Computed values

monoclinic Ti₄CN₃ in C2/m / GFN1-xTB (tight binding) / K0 241 GPa
orthorhombic Sr₂RuO₂S₂ in Imm2, +2% biaxial strain in the (001) plane, other dimensions held / r²SCAN / strain-induced change in total energy 9.931 meV per atom / mean in-plane stress σ∥ (positive = tensile) 4.297 GPa
cubic Mg₇V in Fm3̄m / PBE (remark: not the ground state) / atomic volume 21.6 Å^3/atom
wurtzite CdSe in P6₃mc, +1.5% uniaxial strain along [11-20] / LDA / strain-induced change in total energy 0.774 meV per atom / tension-positive uniaxial stress 0.660 GPa
cubic W₃Ni in Pm3̄m / PBE / ΔEf 0.18 eV per atom
cubic perovskite CsHgCl₃, -1.5% uniaxial strain along [110] / PBE / strain-induced change in total energy 0.563 meV per atom / tension-positive uniaxial stress -0.376 GPa
monoclinic MgSiO₃ in C2/m / HSE06@PBE / calculated energy gap 6.50 eV [expt.: MgSiO3 (enstatite, Pbca): band gap = 8.8 eV (300 K, normal-incidence specular reflectance)]
ZnWO4 in F-43m, on the lattice of ZnTeO4 / HSE06@PBE / calculated energy gap 6.66 eV
tetragonal TaVS₅ in I4mm / r²SCAN (remark: doubtful: it includes the strain energy of another functional's geometry) / ΔEf -0.53 eV per atom
AlN / PBEsol / K0 202 GPa [expt.: bulk modulus = 211 GPa (wurtzite)]
orthorhombic LiSi₂N₃ in Cmc2₁ / PBEsol / static relative permittivity 8.8
Sr2ZrHfO6 in P4mm / LDA (remark: doubtful: it includes the strain energy of another functional's geometry) / ΔEf -3.81 eV per atom
TiTa2NbC4 in P2/m / PBEsol+SOC / calculated energy gap 0.00 eV
orthorhombic ordered Sn₀.₅Si₁.₅GeC in Pmm2, -1.5% uniaxial strain along [010] / LDA / density of electronic states g(E) within roughly 0.2 eV on either side of the Fermi level 0.247 states/eV per atom
monoclinic SiC in P2₁ / PBEsol / K0 142 GPa [expt.: SiC (3C, F-43m): bulk modulus = 227 GPa (Raman)]
Mg2TiGeO6 in R3 / SevenNet-l3i5+D3(BJ) (machine-learned potential) / atomic volume 10.1 Å^3/atom
Co5Cu in P-62m, +1.2% uniaxial strain along [1-100] / vdW-DF2 / magnetic moment 1.33 Bohr magnetons per atom
orthorhombic ordered Mg₀.₂₅Hg₀.₅Zn₀.₂₅O in Pmmm, at 8 GPa / BLYP / atomic volume 12.6 Å^3/atom
CdAs in Fm-3m / PBE / ΔEf 0.12 eV per atom
hexagonal SrPbP in P6̄m2 / PBE / ΔEf -0.45 eV per atom
trigonal AuBNCl in P3m1 / rev-vdW-DF2 (remark: doubtful) / density of electronic states g(E) within roughly 0.2 eV on either side of the Fermi level 0.330 states/eV per atom
NaCl-type SnSb / r2SCAN+rVV10 / atomic volume 28.6 Å^3/atom [expt.: volume = 28.79 Å³/atom (diffraction)]
alpha-FeSO₄, -2.4% uniaxial strain along [100] / LDA+U / magnetic moment 0.67 Bohr magnetons per atom
ReAg in Cmmm / RPBE / atomic volume 16.5 Å^3/atom
Nb2AsP in Imm2, -1.5% biaxial strain in the (001) plane / revTPSS / density of electronic states g(E) within roughly 0.2 eV on either side of the Fermi level 0.171 states/eV per atom
VTiC2 in P4/mmm / PET-MAD-S 1.6 (machine-learned potential) / frequency of the lowest Γ-point optical mode (negative values denote imaginary frequencies) 233.9 cm-1
orthorhombic Li₃FeN₂ in Ibam, -0.5% uniaxial strain along [010] / PET-OMat-S (machine-learned potential) / strain-induced change in total energy 0.154 meV per atom / tension-positive uniaxial stress -1.080 GPa
monoclinic Ti₃SiO₈ in C2/m, -1% biaxial strain in the (001) plane / GFN1-xTB (tight binding) / atomic volume 8.8 Å^3/atom
orthorhombic FeIr₂Sn₃ in Cmmm / PBEsol / atomic volume 18.8 Å^3/atom
cubic ordered NaBr₀.₂₅Cl₀.₇₅ in Pm3̄m, +1.5% biaxial strain in the (001) plane / revPBE+D3(BJ) / strain-induced change in total energy 2.150 meV per atom / mean in-plane stress σ∥ (positive = tensile) 0.964 GPa
rhombohedral CuBiO₂ in R3̄m / MACE-MPA-0 (machine-learned potential) / elastic tensor component C11 89.12 GPa / elastic tensor component C12 202.8 GPa / elastic tensor component C13 76.50 GPa / elastic tensor component C33 76.63 GPa / elastic tensor component C44 -70.11 GPa
Nb2W2Mo in C2/m / LDA / density of electronic states g(E) within roughly 0.2 eV on either side of the Fermi level 0.509 states/eV per atom